Calculated properties

SrGeO$_3$ [P2$_1$/c]; DFT-r2SCAN; net magnetization 0.00 Bohr magnetons per atom
Hf$_4$NbN$_4$(001) [I4/m]; DFT-r2SCAN; adsorption energy E$_{ads}$ of F at the r2SCAN level -2.347 eV
Sb$_2$AsS$_2$ [C2/m]; r²SCAN+rVV10; weighted surface energy γ̄ (Wulff shape) 0.44 J/m²; percentage of total facet area from the dominant form in the equilibrium morphology 35 %; particle flatness (Wulff model) 1.81; elongation of the equilibrium morphology 1.12; Wulff crystal sphericity 0.88; E$_f$ of a 5 nm nanoparticle -0.133 eV per atom
Ca$_2$Eu$_2$Mg$_2$N [I4$_1$/amd]; r²SCAN+rVV10; calculated density 3.82 g/cc; formation energy with respect to competing phases 39 meV per atom; cohesive energy per atom 2.98 eV per atom; D(E$_F$) 1.12 per eV per atom
ScCo$_2$Ga$_3$ [Cmcm]; DFT-r2SCAN; calculated density 7.05 g/cc; formation energy with respect to competing phases 75 meV per atom; cohesive energy per atom 4.01 eV per atom; D(E$_F$) 0.48 per eV per atom
Ga$_2$SeO$_6$ [P4$_2$/mnm]; r²SCAN+rVV10; compression modulus 223 GPa
La$_4$PtCu$_3$ [Pm]; DFT-r2SCAN; calculated density 7.82 g/cc; formation energy with respect to competing phases 21 meV per atom; cohesive energy per atom 4.58 eV per atom; D(E$_F$) 0.91 per eV per atom
BaCa$_7$Ti$_8$O$_{24}$(110) [I$\bar{4}$m2]; DFT-r2SCAN; surface formation energy 1.12 J/m²
Ba(O2)2 [C2/c]; r²SCAN+rVV10; E$_{form}$ -1.28 eV per atom
Fe4Pt5Zn [P4/mmm], (001) surface; DFT-r2SCAN; adsorption energy E$_{ads}$ of O at the r2SCAN level 0.57 eV; adsorption energy E$_{ads}$ of N at the r2SCAN level 1.59 eV; nitrogen adsorption energy minus oxygen adsorption energy with the r2SCAN meta-GGA functional 1.025 eV
Er$_3$InN [Pm$\bar{3}$m]; DFT-r2SCAN; compression modulus 100 GPa
Th$_3$Pd$_4$ [R$\bar{3}$]; r²SCAN+rVV10; volume 22.4 Å³/atom
Mn$_7$Fe [P4/mmm]; DFT-r2SCAN; net magnetization 0.64 Bohr magnetons per atom
L12 ScGa$_3$; DFT (LDA); volume 15.9 Å³/atom [expt.: volume = 17.17 Å³/atom (diffraction)]
ZrNbB2 [Amm2], (001) surface; DFT-r2SCAN (remark: on the Nb side of (001), next to Nb); H$_2$ dissociated-state energy with the fragments next to each other (r2SCAN meta-GGA) -1.75 eV
TaRuB(100) [Pmma]; r²SCAN+rVV10; surface formation energy 3.49 J/m²